Calculated properties

NiSrGe2 (space group #63) was studied in SevenNet-l3i5 (machine-learned potential), where its atomic volume equals 20 Å³ per atom.
Within PET-OMat-S (machine-learned potential), MnFe2PdNi2 (space group Pmmm) (at 4.5 GPa) is found to have an atomic volume of 11 Å³ per atom.
Ge2Si (space group #139) (initial space group I4/mmm) was studied in r2SCAN-L, where its atomic volume equals 20 Å³ per atom.
CGeSi3 (space group #12) was studied in MACE-MPA-0 (machine-learned potential), where its atomic volume equals 16 Å³ per atom.
As measured, C5H10N10O2 (P-1) at ambient pressure has a volume of 10.41 Å³/atom (100 K, diffraction). Within r2SCAN+D3(BJ)-ATM, C5H10N10O2 (space group #2) (P = 1 GPa) is found to have an atomic volume of 9 Å³ per atom.
PbV3C (space group #63) (P = 16 GPa) was studied in PET-OMat-S (machine-learned potential), where its atomic volume equals 13 Å³ per atom.
RbTe (space group #55) was studied in GGA-PBEsol, where its atomic volume equals 38 Å³ per atom.
AlHgCuTe3 (space group #8) was studied in r²SCAN, where its atomic volume equals 30 Å³ per atom.
ordered AlAs0.25Sb0.75 (space group #25) was studied in GGA-PBEsol, where its atomic volume equals 28 Å³ per atom.
Within r²SCAN, In3GaAs3Bi (space group #8) is found to have an atomic volume of 29 Å³ per atom.
TiAu2Al (space group P4/mmm) was studied in GGA-PBEsol, where its atomic volume equals 16 Å³ per atom.
PbBa2Se4 (space group #139) was studied in MACE-MPA-0 (machine-learned potential), where its atomic volume equals 35 Å³ per atom.
monoclinic TaBiBa2O6 was studied in PET-OMat-S+D3(BJ) (machine-learned potential), where its atomic volume equals 16 Å³ per atom.
ordered Hf0.5Zr0.5Ag4 (space group #12) was studied in r²SCAN, where its atomic volume equals 18 Å³ per atom.
Within r²SCAN, ordered Ga0.5Al0.5As0.125P0.125Sb0.75 (space group #8) (P = 3 GPa) is found to have an atomic volume of 26 Å³ per atom.
Within GGA-PBEsol, ordered Ti2Te2.5S0.5 (space group #12) is found to have an atomic volume of 22 Å³ per atom.